Computed values

[HSE06] ScNaTe2 [P-3m1]: computed band gap = 1.47 eV [lab value: ScNaTe2 (R-3m): band gap = 1.2 eV (powder, optical absorption)]
[r2SCAN] Ba4Be3Si20 [Pm-3n], (111) surface, another cut: surface energy = 0.97 J/m²
[r2SCAN] Ru2LaAs2 [I4/mmm]: volume = 19.1 Å³ per atom
[HSE06] Hf2ON2 [C2/m]: net moment = 0.00 μB per atom
[r²SCAN+U] Ni2Y2O5 [Pna21]: computed least direct gap = 2.89 eV
[r²SCAN+rVV10] ZnYAsO [P4/nmm]: net moment = 0.00 μB per atom
[r2SCAN] Pt2Co4Ba [P-3] (remark: the magnetic order is undecided): net moment = 1.07 μB per atom
[r2SCAN] AlSc7Y4La4O24 [P1]: volume = 12.5 Å³ per atom
[r²SCAN+rVV10] ZrSeF2 [Pnma]: density = 4.86 g/cm³, energy above competing phases = 87 meV/atom, cohesive energy = 5.67 eV/atom
[r2SCAN] MgSiF6 [R-3], (01-12) surface: surface energy = 0.51 J/m²
[r2SCAN] Mn2V2C3 (10-14) surface [R-3m]: work function = 4.02 eV
[r2SCAN] Rh4O3 [P321]: net moment = 0.00 μB per atom
[r2SCAN] Sn3Si [P-3]: volume = 31.1 Å³ per atom
[r2SCAN] RhCo4 [I4/m]: largest atomic moment = 2.05 μB, magnetisation = 1.72 T, size of the spin polarisation at Fermi level = 63 %, lead of parallel spins over the best other order = 241 meV per magnetic atom
[r²SCAN+rVV10] W2AcAs5 [P-1], spin-paired calculation: computed band gap = 0.00 eV
[r²SCANh] emplectite (CuBiS2): volume = 22.0 Å³ per atom [lab value: volume = 21.81 Å³/atom (diffraction)]
[HSE06] Mn2Tb2O5 [Cm] (remark: 4f levels left out): computed least direct gap = 2.92 eV, computed band gap with spin-orbit coupling = 2.92 eV
[r²SCAN+rVV10] Se [P21/c], spin-paired calculation: energy of formation = 0.02 eV per atom [lab value: Se (monoclinic, P21/c): formation enthalpy = 2.14 kJ/mol (298.15 K, relative to trigonal Se)]
[r2SCAN] BaCoN [Pbcm]: largest atomic moment = 1.42 μB, magnetisation = 0.00 T, lead of parallel spins over the best other order = -203.5 meV per magnetic atom
[r2SCAN] Hf2GeN4 [P4122]: density = 9.48 g/cm³, energy above competing phases = 196 meV/atom, cohesive energy = 6.22 eV/atom
[r2SCAN] GaNi2Ta3 [C2/m]: volume = 14.6 Å³ per atom
[r2SCAN] VMnCoGa [F-43m]: shear modulus = 88 GPa, Young's modulus = 199 GPa
[r²SCAN+U+rVV10] WV2O7 [P21]: computed least direct gap = 0.47 eV
[r2SCAN] Bi2Ba6O11 [P1], spin-paired calculation: energy of formation = -2.33 eV per atom